DFT results

DFT-PBEsol gives VNiIrPt [#47] (remark: without LO-TO splitting) a highest-frequency Γ mode without LO–TO splitting of 238 cm-1.
PET-OMat-S (machine-learned potential) predicts that Sr2CaGaN3 [P4/mmm] (+5.4% shear strain between [110] and [001]) (remark: without LO-TO splitting) has a highest-frequency Γ mode without LO–TO splitting of 770 cm-1.
HISS predicts that Ag2CdSiSeTe3 [#8] (-1.2% biaxial strain in the (100) plane) (remark: without LO-TO splitting) has a highest-frequency Γ mode without LO–TO splitting of 407 cm-1.
DFT-HSE06 gives La2Co2PbSi [#99] (remark: without LO-TO splitting) a highest-frequency Γ mode without LO–TO splitting of 229 cm-1.
DFT-PBEsol gives MgTiNi2 [#225] (remark: without LO-TO splitting) a highest-frequency Γ mode without LO–TO splitting of 337 cm-1.
DFT-PBEsol gives AgInCl4 [#82] (at 3 GPa) (remark: without LO-TO splitting) a highest-frequency Γ mode without LO–TO splitting of 321 cm-1.
DFT-r2SCAN predicts that CaRu2GeAs [#107] (-0.5% biaxial strain in the (100) plane) (remark: without LO-TO splitting) has a highest-frequency Γ mode without LO–TO splitting of 287 cm-1.
DFT-PBEsol predicts that SnSi2 [#141] (remark: without LO-TO splitting) has a highest-frequency Γ mode without LO–TO splitting of 434 cm-1.
PBEsol0 gives CsSnCl3 [#140] (on the lattice of CsSnBr3) (remark: without LO-TO splitting) a highest-frequency Γ mode without LO–TO splitting of 211 cm-1.
DFT-PBEsol gives fluorite-type NiSi2 (remark: without LO-TO splitting) a highest-frequency Γ mode without LO–TO splitting of 330 cm-1.
DFT-r2SCAN predicts that Ba4CaTe5 [I4/mmm] (remark: without LO-TO splitting) has a highest-frequency Γ mode without LO–TO splitting of 165 cm-1.
DFT-HSE06 predicts that Ba2AuCu [Fm-3m] (remark: without LO-TO splitting) has a highest-frequency Γ mode without LO–TO splitting of 84 cm-1.
PET-OMat-S (machine-learned potential) gives Pd3In2 [#139] (on the lattice of Pd3Al2) (remark: without LO-TO splitting) a highest-frequency Γ mode without LO–TO splitting of 228 cm-1.
DFT-PBEsol predicts that Mg4Zn3HgAs4 [P1] (remark: without LO-TO splitting) has a highest-frequency Γ mode without LO–TO splitting of 286 cm-1.
DFT-r2SCAN predicts that beta-NiMn (remark: without LO-TO splitting) has a highest-frequency Γ mode without LO–TO splitting of 262 cm-1.
DFT-PBEsol gives MgScPtAu [#216] (remark: without LO-TO splitting) a highest-frequency Γ mode without LO–TO splitting of 273 cm-1.
SevenNet-l3i5 (machine-learned potential) predicts that HgInI [F-43m] (remark: without LO-TO splitting) has a highest-frequency Γ mode without LO–TO splitting of 26 cm-1.
SevenNet-l3i5 (machine-learned potential) predicts that CoNbVO6 [#1] (remark: without LO-TO splitting) has a highest-frequency Γ mode without LO–TO splitting of 897 cm-1.
DFT-HSE06 predicts that MnGa [#221] (remark: without LO-TO splitting) has a highest-frequency Γ mode without LO–TO splitting of 175 cm-1.
DFT-PBEsol gives ZrTiAu [Imma] (remark: without LO-TO splitting) a highest-frequency Γ mode without LO–TO splitting of 294 cm-1.
r2SCAN+D3(BJ) predicts that Ti2PtS4Se2 [C2/m] (on the lattice of Sn2PtS4Se2) (remark: without LO-TO splitting) has a highest-frequency Γ mode without LO–TO splitting of 345 cm-1.
MACE-MPA-0 (machine-learned potential) gives Yb2O2Se [#164] (remark: doubtful: it relaxed to a cell whose proportions differ from the given one's by over 8%; without LO-TO splitting) a highest-frequency Γ mode without LO–TO splitting of 393 cm-1.
PET-MAD-S 1.6 (machine-learned potential) gives B3PAsSb [P3m1] (at 4 GPa) (remark: without LO-TO splitting) a highest-frequency Γ mode without LO–TO splitting of 815 cm-1.
r2SCAN+D3(BJ) gives F [#87] (at 2 GPa) (remark: without LO-TO splitting) a highest-frequency Γ mode without LO–TO splitting of 1027 cm-1.
DFT-HSE06 gives Mn3Ga2Al [#65] (remark: doubtful; without LO-TO splitting) a highest-frequency Γ mode without LO–TO splitting of 265 cm-1.
DFT-r2SCAN gives KHBr2 [I4/mcm] (remark: without LO-TO splitting) a highest-frequency Γ mode without LO–TO splitting of 865 cm-1.
DFT-HSE06 predicts that MgZnTh2N4 [Pmm2] (remark: without LO-TO splitting) has a highest-frequency Γ mode without LO–TO splitting of 594 cm-1.
DFT-PBEsol predicts that CdIn2SnO6 [#146] (-1.5% uniaxial strain along [1-100]) (remark: without LO-TO splitting) has a highest-frequency Γ mode without LO–TO splitting of 602 cm-1.
DFT-r2SCAN gives SrNiAuCd [R3m] (+4.5% biaxial strain in the (11-20) plane) (remark: without LO-TO splitting) a highest-frequency Γ mode without LO–TO splitting of 197 cm-1.
DFT-r2SCAN gives W2N [#194] (+3% biaxial strain in the (10-10) plane) (remark: without LO-TO splitting) a highest-frequency Γ mode without LO–TO splitting of 520 cm-1.
DFT-r2SCAN gives ScAlO3 [P21/m] (+3% biaxial strain in the (100) plane, other dimensions held) (remark: without LO-TO splitting) a highest-frequency Γ mode without LO–TO splitting of 764 cm-1.
PET-OMAD-S+D3(BJ) (machine-learned potential) gives CuC2N3 [#63] (remark: without LO-TO splitting) a highest-frequency Γ mode without LO–TO splitting of 2409 cm-1. As measured, it has a highest zone-centre phonon of 2294 cm⁻¹ (powder, Raman and infrared spectroscopy).